First-principles data

We ran DFT-PBEsol on Hf<sub>5</sub>As<sub>5</sub>O<sub>2</sub> (space group C2/m) and found that its atomic volume is 17 A^3/atom.
We ran LAK on cubic CaTiO<sub>3</sub> (at 6 GPa) and found that its atomic volume is 11 A^3/atom. In experiments on CaTiO3 (Pnma) at ambient pressure, the volume is 11.18 Å³/atom (298 K, diffraction).
When Ca<sub>3</sub>SSe<sub>2</sub> (space group P-6m2) is calculated with DFT-PBE, the E<sub>form</sub> is -2.0 eV atom⁻¹.
We ran PW91 on Ga3As2Sb (space group I-4m2) and found that its E<sub>form</sub> is -0.3 eV atom⁻¹.